| compound | symmetry | system | functional | average volume per atom [Å3/atom] | observed |
|---|---|---|---|---|---|
| GeSi3 | Fmm2 | - | PBE | 22 | - |
| KBSe2 | Cm | at 5 GPa | PBEsol | 21 | - |
| Cd2Zn3S4Se | R3m | - | PBEsol | 22 | - |
| alpha-Sn | Fd-3m | - | PET-OMat-S (machine-learned potential) | 37 | volume 34.19 Å³/atom (diffraction) |
| rhombohedral ordered Sn0.4Ge0.2Si0.4 | R3m | under biaxial strain of -2% in the (0001) plane | LDA | 24 | - |
| In2Ga5AlN8 | P3m1 | -1.6% biaxial strain in the (0001) plane | PET-OMAD-S (machine-learned potential) | 12 | - |
| tetragonal ZnGeO2 | P4/nmm | - | LDA | 14 | - |
| orthorhombic ordered AlAs0.75Sb0.25 | Pmm2 | - | GFN1-xTB (tight binding) | 23 | - |
| orthorhombic Na9Si4 | Cmcm | - | PET-OMat-S (machine-learned potential) | 24 | - |
| orthorhombic ordered Cd0.75Hg0.25S0.5Se0.5 | Pmm2 | under biaxial strain of -0.75% in the (100) plane | PBEsol | 26 | - |
| tetragonal BaTi2SnO6 | P4/mmm | - | r2SCAN | 12 | - |
| tetragonal ordered Ba0.5Sr0.5Si2 | I-4m2 | under biaxial strain of +0.75% in the (001) plane | PET-OMAD-S (machine-learned potential) | 24 | - |